compound; symmetry; system; observed; theory; remark; result
TaNiSi; F-43m; neutral Ta vacancy, 24-atom cell; -; DFT (PBEsol); -; average DOS within approximately ±0.4 eV of the Fermi level 0.398 states/eV per atom
Ni3Te2; P2_1/m; (010) facet, t_film = 7.6 Å; -; r2SCAN meta-GGA; doubtful: it includes the strain energy of another functional's geometry; surface energy per unit area 0.84 J m⁻²
orthorhombic GeS; Pnma; sheet, 1 layer; bulk GeS (Pnma): smallest direct gap 1.7 eV (single crystal, 20 K, photoreflectance); PBE0@PBE; -; calculated minimum vertical band gap 3.146 eV
2H-Ag; -; (0001) facet, t_film = 19.1 Å; -; SCC-DFTB (tight binding); -; average DOS within approximately ±0.2 eV of the Fermi level 0.343 states/eV per atom
Pb5S3Te2; R-3m; -; -; DFT (PBE); -; harmonic mean of the directional hole effective masses 0.125 m₀
SiGe; R3m; neutral Ge vacancy (next to 1 Ge and 3 Si), +2.4% biaxial strain in the (0001) plane (cubic {111}), 32-atom supercell, Si-rich conditions; -; DFT-LDA; -; formation enthalpy 3.64 eV
In4SbAs3; P-43m; -; -; PET-OMat-S (machine-learned potential); -; volume per atom 31.4 A^3/atom
BaHg; Pm-3m; (110) facet, t_film = 8.7 Å; -; r2SCAN meta-GGA; -; work function φ 2.53 eV
Ga2AlP2Sb; Imm2; neutral Ga vacancy (next to 4 P), in-plane biaxial strain of -2.25%, (001)-oriented ({001} in the tetragonal setting), supercell size 30 atoms, elemental reference states; -; r2SCAN+SOC; doubtful: it includes the strain energy of another functional's geometry; formation enthalpy 3.58 eV
Ag2ZnSnO4; C2/m; (010) facet, t_film = 8.0 Å; -; DFT (PBE); doubtful: the k-points may have missed a band edge, or a crossing of bands; EA 5.12 eV
Cs2HfCl6; Fm-3m; -; optical gap 5.6 eV (powder, photoluminescence excitation maximum of the intrinsic 375 nm emission); DFT-LDA; -; calculated minimum vertical band gap 4.003 eV
InGa2N3; Cmc21; Mg substituting for In, 1 in 4; -; PET-OMat-S (machine-learned potential); -; substitutional energy -0.73 eV
W2MoGeSi5; Cm; (010) facet, t_film = 4.6 Å; -; DFT (PBEsol); -; average DOS within approximately ±0.2 eV of the Fermi level 0.539 states/eV per atom
LaAu; Cmcm; Li replacing Au, -0.5% biaxial strain in the (001) plane, 1/12 doping; -; DFT (PBEsol); -; average DOS within approximately ±0.4 eV of the Fermi level 0.889 states/eV per atom
beta-cristobalite SiO2; I-42d; (110) facet, t_film = 10.6 Å; SiO2 (amorphous): ionisation energy 9.4 eV; DFT-LDA; -; ionization potential 8.37 eV
Lu2Sc2AsP3; I4/mmm; -; -; PET-MAD-S 1.6 (machine-learned potential); -; K0 94 GPa
HfTiS4; -; neutral Ti vacancy in a sheet, 36-atom supercell; -; DFT (PBE); -; "net magnetic moment of the simulation cell (spin only) 2 μ_B; largest local magnetic moment (spin contribution) 0.274 μ_B"
Hf2CoCuGe2; R3m; -; -; PET-OMat-S (machine-learned potential); -; minimum optical phonon frequency ω_min at the Γ point (imaginary modes negative) 94.82 1/cm
TiH2; -; (111) film, about 8 Å thick, with F for the outermost H; -; optB86b-vdW; -; average DOS within approximately ±0.2 eV of the Fermi level 0.630 states/eV per atom
Nb5Te4; I4/m; neutral H interstitial, 27-atom cell; -; DFT (PBEsol); -; average DOS within approximately ±0.4 eV of the Fermi level 0.614 states/eV per atom
TiS; P6_3/mmc; (10-10) facet, t_film = 11.3 Å; -; PBE+rVV10L; -; work function φ 4.04 eV
ZnSiPAs; R3m; (11-20) facet, t_film = 5.8 Å; -; DFT (PBE); -; surface energy per unit area 0.41 J m⁻²
SnGe2; P3m1; In replacing Sn (site 2 of 2), 1 of 8 replaced; -; DFT (PBEsol); -; "a-axis length 4.214 Å; unit cell dimension c 10.40 Å; avg. dopant–NN distance (4 neighbors) 2.597 Å; relative change in volume per atom -0.167 %"
TiNbGeSi3; C2; (100) facet, t_film = 6.3 Å; -; r2SCAN meta-GGA; doubtful: it includes the strain energy of another functional's geometry; surface energy per unit area 1.94 J m⁻²
TaNbWSe4S2; Cm; nanosheet, layer count 2; -; DFT-LDA; doubtful; EA 5.81 eV
L12 Ag3In; -; neutral In-on-Ag antisite, 32-atom supercell, Ag-rich conditions; -; r2SCAN meta-GGA; doubtful; formation enthalpy 0.33 eV
AuCoAs2; P-3m1; (11-20) surface, 5.8 Å film; -; DFT (PBE); -; work function φ 4.91 eV
IrRh2; P-3m1; (11-20) surface, 6.8 Å film; -; DFT (PBE); -; "mean nearest-neighbor separation 2.612 Å; slab thickness between the outermost nuclei 5.233 Å; minimum atomic pair distance r_min 2.564 Å"
Pt3Se4Te2; P3m1; -; -; PBE+rVV10L; -; average DOS within approximately ±0.2 eV of the Fermi level 0.319 states/eV per atom
2H-GaP; -; (10-10) facet, t_film = 10.0 Å; GaP (wurtzite, P63mc): band gap 2.13 eV (nanostructure, 4 K); HSE06@PBE; -; calculated band gap 2.13 eV
CdSn3O4; Amm2; nanosheet, layer count 2; -; r2SCAN meta-GGA; doubtful; EA 4.51 eV
Zr3Ti4NbN8; Pm; S replacing N (site 3 of 8), x_S = 12.5%; -; DFT (PBE); -; "a-axis length 5.512 Å; b lattice parameter 3.167 Å; unit cell dimension c 10.71 Å; avg. dopant–NN distance (6 neighbors) 2.503 Å; relative change in volume per atom 6.978 %"